DFT results

According to DFT (PBEsol), a neutral Sb vacancy in Ga4SbAs3 in P3m1 (32-atom cell) has a computed ε(lowest unoccupied) − ε(highest occupied) of 0.000 eV.
According to PET-OMat-S (machine-learned potential), SrCaSi in Pnma has a volume per atom of 30.4 Å3/atom. Measurements on SrCaSi (Pnma) find a volume of 30.63 Å³/atom (diffraction).
At the vdW-DF-cx level, Co3Cu2 in Immm (remark: doubtful: it includes the strain energy of another functional's geometry) shows a ΔE_f of 0.12 eV per atom.
According to DFT (r2SCAN), Sn₂SiGeO₈ in #47 has a ΔE_f of -1.97 eV per atom.
According to DFT (PBE), a neutral Al-on-Ir antisite in IrNiCuAl3 in P4mm (24-atom cell) has a largest displacement magnitude among host-lattice atoms of 0.095 Å.
According to DFT (r2SCAN), Cd_Ga in GaInSc₂O₆ in #146 (1 in 4) has a computed largest spacing between adjacent energy levels near the Fermi level of 3.410 eV and a computed ε(lowest unoccupied) − ε(highest occupied) of 0.000 eV.
At the DFT (r2SCAN) level, a (110) slab of L10 PdFe (9.4 Å film) shows a total magnetic moment per atom of 1.79 μB/atom.
According to DFT (PBEsol), a (110) slab of In₂NP in #26 (16.6 Å film) has an electron affinity (EA) of 4.83 eV.
According to PET-OMat-S+D3(BJ) (machine-learned potential), Bi_Se (site 1 of 2) in WSeS in #2 (1 in 8) has a substitution energy E_sub of 1.94 eV.
According to SevenNet-0 (machine-learned potential), neutral V_Cd (site 2 of 2) in ZnCd₂MgO₄ in #6 (32-atom cell, from the pure elements) has a formation enthalpy of 3.75 eV.
At the DFT (r2SCAN) level, As_C (site 1 of 6) in TaSiC₂ in #156 (1 in 24) shows a substitution energy E_sub of 1.58 eV.
According to DFT (PBE), the (001) surface of CuNi3Sn2 in Immm (19.1 Å film) has an average nearest-neighbor distance of 2.543 Å, a distance between the top and bottom atomic planes of the slab of 16.89 Å and a separation of the closest pair of atoms of 2.463 Å.
According to revTPSS, neutral Al_In in Al₃InAsPSb₂ in #25 (32-atom cell) has a computed largest spacing between adjacent energy levels near the Fermi level of 0.627 eV and a computed ε(lowest unoccupied) − ε(highest occupied) of 0.627 eV.
At the DFT-LDA level, a (111) slab of bcc Fe (7.2 Å film) (remark: doubtful: it includes the strain energy of another functional's geometry) shows a surface formation energy of 3.47 J/m^2. Measurements on Fe (Im-3m) find a mean surface energy of 1.95 J/m² (in ultra high vacuum or helium).
According to DFT-LDA, InSc2N3 in Immm has a computed band gap of 1.04 eV.
At the PBE+D3(BJ) level, a two-dimensional crystal of ordered Cd₀.₅Zn₀.₅Cl₂ in #12 (2 layers) shows an ionisation energy of 7.82 eV.
At the DFT (PBE) level, ScGaN2 in C2/m shows a ⟨ε_∞⟩ of 9.768 and a direction-averaged n(0) of 3.125.
According to vdW-DF-cx, B2 AuMg has a bulk modulus B_0 of 94 GPa.
According to HSE06@PBE, the (101) surface of TlGaTe2 in I4/mcm (5.3 Å film) has an electron affinity (EA) of 3.95 eV.
According to DFT (PBE), a (111) slab of bcc K (12.1 Å film) has an electronic DOS in a window of about ±0.2 eV centered on the Fermi energy of 0.770 states/eV per atom.
At the DFT-LDA level, a (100) slab of Ni₂CoSi₆ in #139 (3.8 Å film) shows an electronic DOS in a window of about ±0.2 eV centered on the Fermi energy of 0.437 states/eV per atom.
At the hybrid DFT (HSE06) level, Bi_Mg (site 2 of 2) in SnZrMg₄O₈ in #10 (25% Bi) (remark: doubtful) shows a computed largest spacing between adjacent energy levels near the Fermi level of 0.542 eV, a net spin magnetic moment per cell of 0.069 Bohr magnetons and a largest single-site spin moment (m_max) of 0.019 Bohr magnetons.
At the PBE+D3(BJ) level, a neutral N vacancy (site 2 of 4) in InAl3N4 in P3m1 (32-atom cell, from the pure elements) (remark: doubtful: it includes the strain energy of another functional's geometry) shows a formation enthalpy of 4.69 eV.
At the PET-MAD-S 1.6+D3(BJ) (machine-learned potential) level, Sb4S3Se3 in P21/m shows a bulk modulus B_0 of 24 GPa.
At the vdW-DF level, AlInSc₃N₅ in #44 shows a harmonic mean of the directional hole effective masses of 0.483 m₀.
According to PBE+D3(BJ), a neutral Ti vacancy in α-TiCl3 in R-3 (32-atom cell) (remark: doubtful) has an electronic DOS in a window of about ±0.4 eV centered on the Fermi energy of 0.497 states/eV per atom and a spin polarization around the Fermi energy of 72.60 %.
According to vdW-DF-cx, BiPbBaSbS₆ in #8 (remark: doubtful: the cell and its end members may not have kept one structure) has a Ba₂BiSbS₆–Pb₂BiSbS₆ mixing energy (C2/m endmembers as reference) of -2.823 meV atom⁻¹.
At the PET-OMat-S (machine-learned potential) level, Fe_Cu (12-fold site) in cuprostibite (Cu₂Sb) (1 in 16) shows a substitution energy E_sub of 0.30 eV.
According to MACE-MPA-0+D3(BJ) (machine-learned potential), La₄SeSO₁₂ in #5 has a G_VRH of 40.43 GPa, a Young's modulus (Voigt–Reuss–Hill average) of 108.5 GPa, a max. Γ phonon freq. (computed cell) of 1065 cm^-1, a La₂SO₆–La₂SeO₆ mixing energy (C2/c endmembers as reference) of 3.061 meV atom⁻¹, a Poisson's ratio (Voigt–Reuss–Hill average) of 0.342 and a longitudinal sound velocity v_l (polycrystalline) of 5.451 km/s.
At the DFT (r2SCAN) level, a (110) slab of ZnCuAgPt in #25 (11.2 Å film) shows an electronic DOS in a window of about ±0.2 eV centered on the Fermi energy of 0.358 states/eV per atom.
At the DFT (PBEsol) level, Ga₂Al₂P₃As in #38 shows a ⟨ε_∞⟩ of 9.906 and a direction-averaged n(0) of 3.147.
According to DFT (r2SCAN), ordered Sn₀.₂₅Si₀.₁₂₅Ge₀.₆₂₅ in #156 has a ΔE_f of 0.08 eV per atom.